DFT-PBEsol predicts that the (11-20) surface of Pb2SSe in P3m1 (10.4 Å film) has a mean nearest-neighbour distance of 2.750 Å, a film thickness t from the outermost nuclear positions of 8.260 Å and a shortest interatomic distance d$_{min}$ of 2.605 Å. DFT (LDA) gives Bi$_{2}$Sb$_{2}$As$_{3}$Br$_{3}$ in Cm, #8 an electronic DOS in a window of about ±0.2 eV centered on the Fermi energy of 0.274 states/eV per atom. DFT-PBEsol gives the (010) surface of monoclinic NbTe2 in C2/m (3.6 Å film) a surface energy per unit area of 0.7 J m⁻². DFT (LDA) predicts that cubic perovskite potassium magnesium fluoride has a calculated bandgap energy of 6.6 eV. DFT (LDA) gives Sb$_{4}$Se$_{3}$Te$_{3}$(010) surface in C2/m, #12 (4.1 Å film) (remark: doubtful: it includes the strain energy of another functional's geometry) a surface energy per unit area of 0.3 J m⁻². DFT-PBE predicts that TiGeSi(001) surface in C2/c, #15 (4.4 Å film) has a surface energy per unit area of 1.5 J m⁻². PBE+D3(BJ) gives LaOI (lanthanum oxyiodide) in P4/nmm, #129 a mean atomic volume of 26 Å³/atom. Experiment gives it a volume of 26.12 Å³/atom (diffraction). DFT (r2SCAN) predicts that a neutral Nb vacancy in LiNbO2 in P63/mmc (32-atom cell) (remark: doubtful: the moment doesn't fit the electron count, so bands are partly filled on this k-mesh) has a total magnetic moment per cell of 1.122 μ_B and a maximum spin magnetic moment on a single atom of 0.243 μ_B. DFT-PBEsol gives cotunnite-type barium chloride(001) surface (9.4 Å film) a mean nearest-neighbour distance of 3.025 Å, a film thickness t from the outermost nuclear positions of 7.945 Å and a shortest interatomic distance d$_{min}$ of 2.996 Å. DFT-PBEsol predicts that CdMg$_{2}$O$_{3}$(110) surface in I4/mmm, #139 (4.4 Å film) has an ionization potential (IP) of 4.6 eV. DFT (LDA) predicts that a (110) slab of VN (vanadium nitride) in F$\bar{4}$3m, #216 (13.8 Å film) has a mean nearest-neighbour distance of 1.853 Å, a film thickness t from the outermost nuclear positions of 12.69 Å and a shortest interatomic distance d$_{min}$ of 1.787 Å. DFT (LDA) gives Si substituting for Al (site 1 of 3) in ScAl3N4 in P3m1 (1 in 12) (remark: doubtful) a total magnetic moment per cell of 0.000 μ_B and a maximum spin magnetic moment on a single atom of 0.000 μ_B. r2SCAN+D3(BJ) predicts that a neutral oxygen vacancy (1-fold site) in H$_{4}$CdZnO$_{4}$ in P2/m, #10 (30-atom cell, from the pure elements) has a defect formation enthalpy ΔH$_{f}$ of 3.5 eV. DFT (r2SCAN) gives a sheet of NbSSe in Pm (2 layers) an electronic DOS in a window of about ±0.2 eV centered on the Fermi energy of 0.705 states/eV per atom. PET-MAD-S 1.6 (machine-learned potential) gives SnSi$_{2}$(100) surface in Imma, #74 (4.0 Å film, hydrogen-capped) a surface energy referenced to the bulk and molecular H$_{2}$ of 0.286 J m⁻². HSE06@PBE predicts that a free-standing 2D crystal of In$_{2}$SeS in P6$_{3}$mc, #186 (2 layers) has a calculated minimum direct band gap of 1.942 eV. DFT-PBE gives Co substituting for Fe in L12 Fe3Pt in Pm-3m (8.33% Co) an a of 3.731 Å, an average distance from the dopant site to its 12 nearest neighbors of 2.619 Å and a ΔV/V (per-atom volumes) of -0.127 %. PET-OMat-S (machine-learned potential) gives Ni substituting for Co in ScCo2Si2 in I4/mmm (1 in 10) a substitutional energy of 0.1 eV. DFT-PBE predicts that In$_{3}$AlSc$_{2}$Y$_{2}$N$_{8}$ in P2, #3 has an effective mass of electrons of 0.18 m_e. PBEsol+D3(BJ) gives Al$_{5}$As$_{3}$Sb$_{2}$ in Cm, #8 a ΔE$_{f}$ of -0.2 eV atom⁻¹. DFT (r2SCAN) predicts that V$_{2}$Nb$_{3}$TaC$_{6}$(100) surface in C2/m, #12 (4.6 Å film) has a surface energy per unit area of 3.2 J m⁻². vdW-DF-C09 gives pyrite-type palladium diantimonide(001) surface (12.9 Å film) (remark: doubtful: it includes the strain energy of another functional's geometry) a surface energy per unit area of 1.0 J m⁻². DFT-PBEsol gives AgMg$_{2}$Li(110) surface in Fm$\bar{3}$m, #225 (9.4 Å film) a work function Φ of 3.9 eV. DFT-PBEsol predicts that Ga$_{2}$AlAs$_{3}$(010) surface in Cmc2$_{1}$, #36 (6.9 Å film) has an ionization potential (IP) of 5.1 eV. HSE06@PBE predicts that hafnium replacing tin in 2H-tin disulfide (1 in 9) has a calculated maximum gap around the Fermi energy of 1.814 eV and a calculated energy gap between occupied and unoccupied states of 1.814 eV. In experiments on undoped SnS2 (CdI2 type, berndtite, P-3m1), the band gap is 2.2 eV. DFT-PBE gives Ni3Sn-type InTi$_{3}$(0001) surface (9.5 Å film) (remark: doubtful: it includes the strain energy of another functional's geometry) a surface energy per unit area of 1.7 J m⁻². rVV10 gives CrSi2-type tantalum digermanide(0001) surface (11.2 Å film) (remark: doubtful: it includes the strain energy of another functional's geometry) a surface energy per unit area of 1.7 J m⁻². DFT-PBEsol gives Cu4TiS4 in I-42m a ΔE$_{f}$ of -0.7 eV atom⁻¹. DFT-PBEsol predicts that In$_{2}$SbBi(010) surface in P2$_{1}$/m, #11 (9.7 Å film) has a mean nearest-neighbour distance of 3.004 Å, a film thickness t from the outermost nuclear positions of 7.180 Å and a shortest interatomic distance d$_{min}$ of 2.954 Å. LAK gives selenium replacing chlorine in Ca$_{2}$AsCl in P3m1, #156 (1 in 9) (remark: doubtful: it includes the strain energy of another functional's geometry) a substitutional energy of 2.1 eV. PET-OMat-S (machine-learned potential) gives CuCoGeSi in Pmc2$_{1}$, #26 a mean atomic volume of 13 Å³/atom. DFT-PBEsol gives MgSiAs$_{2}$ (magnesium silicon arsenide) in P3m1, #156 a ΔE$_{f}$ of -0.1 eV atom⁻¹.